Calculated properties

La4SbTe3 (Cmmm) | DFT-r2SCAN | density: 6.373 g/cc | average nearest-neighbor distance: 3.234 Å | lattice parameter a: 9.209 Å | b-axis lattice constant: 13.03 Å | length of lattice vector c: 4.606 Å | average Sb-site bond length (6 nearest neighbors): 3.214 Å
MgZnBiSbN4 (Pc), biaxial ε_∥ = +1%, (001) plane | DSH | calculated band gap: 1.79 eV
Ir3GaC (Pm-3m) | HSEsol+SOC | cell volume per atom: 13.0 Å³ per atom
AgTi7 (Fm-3m) | vdW-DF | E_f: 0.11 eV/atom
Mg5PbSSe5 (R3) | vdW-DF3-opt2 | hole eff. mass (directional harmonic avg.): 1.249 m_0
NbF4 (I4/mmm), +1% biaxial strain in the (001) plane | HSE06+D3(BJ) | density of states within about 0.2 eV of the Fermi energy: 0.270 states/eV per atom | strain energy: 2.783 meV/atom | mean in-plane stress (negative in compression): 3.209 GPa
Al5PBi2Sb2 (I-4m2) | N12 (remark: doubtful: it includes the strain energy of another functional's geometry) | E_f: 0.06 eV/atom
Nb2SiC (P63/mmc) | PET-MAD-S 1.6 (machine-learned potential) | E_f: -0.63 eV/atom
C22H12Se4 (P-1), at the lattice parameters of C22H12S4 | PBEsol+D3(BJ) | hole eff. mass (directional harmonic avg.): 1.850 m_0
AgC2N3 (Pnma) | DFT-PBEsol | cell volume per atom: 15.1 Å³ per atom; vs experiment: volume = 14.53 Å³/atom (diffraction)
Pb3Se2Te (P2/m) | LAK (remark: doubtful: it includes the strain energy of another functional's geometry) | E_f: -0.60 eV/atom
silver(I) selenide (Ag2Se) (Cmcm) | DFT-r2SCAN | effective mass of electrons: 0.24 m_0; vs experiment: Ag2Se (P212121): electron mass = 0.32 m_e